{"compound": "Cs3In5F12(210)", "space_group": "Im-3m", "method": "r²SCAN+rVV10", "remark": "perhaps lowered by a distortion", "surface energy per unit area [J/m²]": 0.1}
{"compound": "CaNbN2", "space_group": "R-3m", "method": "isotropic Eliashberg theory in PBEsol", "isotropic Eliashberg T_c [K]": 19.3}
{"compound": "Fe4As2O9", "space_group": "Pbam", "method": "r²SCAN+U", "volume per atom [Å³/atom]": 13}
{"compound": "Be2Al3BS8", "space_group": "P-4", "method": "r²SCAN", "theoretical density [g/cm3]": 2.46, "energy relative to competing phases [meV atom⁻¹]": 47, "atomization energy per atom [eV atom⁻¹]": 4.50}
{"compound": "La2Sc3O7", "space_group": "C2/m", "method": "r²SCAN", "G [GPa]": 90, "Young's modulus (Y) [GPa]": 228}
{"compound": "Cs2Ni(O2)2", "space_group": "Immm", "method": "r²SCAN+U", "volume per atom [Å³/atom]": 23}
{"compound": "Ba3ZrS5", "space_group": "P4/mmm", "method": "a fit to the RPA's screening (on r²SCAN's bands)", "range-separation parameter [Å⁻¹]": 1.21}
{"compound": "LiIn4Se5", "space_group": "I4/m", "method": "r²SCAN", "volume per atom [Å³/atom]": 24}
{"compound": "ordered CuTa0.5Nb0.5O3", "space_group": "C2", "method": "r²SCAN+U", "formation energy per atom [eV atom⁻¹]": -2.3}
{"compound": "CsRb2TlNd4Te8", "space_group": "C2/m", "method": "r²SCAN+rVV10", "G [GPa]": 18, "Young's modulus (Y) [GPa]": 45}
{"compound": "Li13Mg3Pd5Ge5Te3", "space_group": "R3m", "system": "wavelength: 633, thickness: 10", "method": "PBEsol", "minimum plasma energy over polarizations [eV]": 0.13, "plasma frequency anisotropy ω_p,mid/ω_p,max along the principal axes": 1, "transparency bandwidth above the lowest plasmon energy [eV]": 0.00, "optical reflectance for 633 nm light [%]": 17, "−ε′/ε″ (633 nm)": 0.00, "L* colour parameter": 47}
{"compound": "LiPdCrO4", "space_group": "P4122", "system": "gap: HSE06, wavelength: 589, thickness: 200", "method": "r²SCAN+U with independent particles and HSE06's gap, at 589 nm", "sub-direct-gap refractive index n(589 nm)": 2.57, "birefringence at 589 nm (if below the direct band gap)": 0.054}
{"compound": "marcasite-type RuAs2", "space_group": "Pnnm", "method": "r²SCAN's bands fitted to HSE06's (with spin-orbit coupling)", "HSE06+SOC band gap of the bands used [eV]": 0.97}
{"compound": "Zn2AuInTe4", "space_group": "I-42m", "system": "temperature: 600, bands: hse06, doping: 19", "method": "Boltzmann transport at a constant relaxation time (r²SCAN's bands fitted to HSE06's, with spin-orbit coupling)", "Seebeck coefficient at 600 K and a hole concentration of 10¹⁹ cm⁻³ in the constant relaxation time approximation [uV/K]": 338, "m*_cond (10¹⁹ holes/cm³, 600 K) [m₀]": 0.51, "complexity factor at 600 K under 10¹⁹ cm⁻³ hole doping": 1.6, "p-type PF_max (600 K, τ = 10 fs) [μW/(cm K²)]": 15.6, "p-type PF_max (best axis, 600 K, τ = 10 fs) [μW/(cm K²)]": 15.9, "thermoelectric power factor (PF) anisotropy ratio, best/worst axis, with hole doping optimised for the best axis (T = 600 K)": 1.1}
{"compound": "SmHgW2O8", "space_group": "P21/c", "method": "r²SCAN+rVV10", "formation energy per atom [eV atom⁻¹]": -2.5}
{"compound": "PbBi3", "space_group": "R-3m", "method": "r²SCAN+rVV10", "bulk modulus B_0 [GPa]": 50}
{"compound": "Sr3Ga2Ge4", "space_group": "P31m", "method": "r²SCAN", "G [GPa]": 38, "Young's modulus (Y) [GPa]": 92}
{"compound": "LiCoO2", "space_group": "Fd-3m", "system": "temperature: 300", "method": "r²SCAN", "lattice contribution to the thermal conductivity at 300 K, maximized over direction (Boltzmann equation, r2SCAN functional) [W/(m K)]": 17.59, "Tr(κ_L)/3 of the isotopically pure material at 300 K (BTE, r2SCAN functional) [W/(m K)]": 17.73, "proportion of heat-carrying phonon scattering due to four-phonon interactions in an r2SCAN BTE calculation at 300 K [%]": 7.0, "phonon MFP at 50% of cumulative κ_L at 300 K from the Boltzmann transport equation with r2SCAN [nm]": 51.5, "κ_L along a at 300 K (BTE, r2SCAN) [W/(m K)]": 17.59, "κ_L along b at 300 K (r2SCAN, phonon BTE) [W/(m K)]": 17.59, "measured": "LiCoO2 (R-3m): thermal conductivity 4 W/(m K) (polycrystal, 280 K, steady-state)"}
{"compound": "HgAs2", "space_group": "P41212", "system": "temperature: 300", "method": "r²SCAN", "c-axis κ_lat at 300 K from first-principles Boltzmann transport (r²SCAN) [W/(m K)]": 0.62}
{"compound": "LiCaN", "space_group": "P42/mmc", "system": "temperature: 300", "method": "Boltzmann equation in PET-MAD, on a structure that the potential relaxed and DFT didn't", "relative coherence contribution to the lattice thermal conductivity at 300 K (BTE, machine-learned potential) [%]": 2.83, "MLIP-BTE ratio of four-phonon to total scattering for heat-conducting modes at T = 300 K [%]": 6.9, "phonon mean-free-path at a normalised accumulated thermal conductivity of 0.5 at 300 K (Peierls–Boltzmann equation, ML interatomic potential) [nm]": 18.0, "aa component of the lattice thermal conductivity tensor at 300 K (phonon Boltzmann equation, ML interatomic potential) [W/(m K)]": 13.95, "MLIP-based phonon thermal conductivity in the b direction at 300 K from Boltzmann transport theory [W/(m K)]": 13.95, "c-axis phonon thermal conductivity κ_ph at T = 300 K (Boltzmann transport equation, MLFF) [W/(m K)]": 10.00}
{"compound": "popovite (Cu5O2(AsO4)2)", "method": "HSE06, on the structure from r²SCAN+U, of the electrons alone, at long wavelengths", "refractive index anisotropy (Δn)": 0.174, "RI": 1.976}
{"compound": "WTe3O9", "space_group": "P1", "method": "r²SCAN+rVV10", "formation energy per atom [eV atom⁻¹]": -1.5}
{"compound": "ScAlO3", "space_group": "R3m", "method": "r²SCAN", "formation energy per atom [eV atom⁻¹]": -3.5}
{"compound": "Ca3S2F4", "space_group": "Pmc21", "method": "r²SCAN", "net magnetization [Bohr magnetons per atom]": 0.0}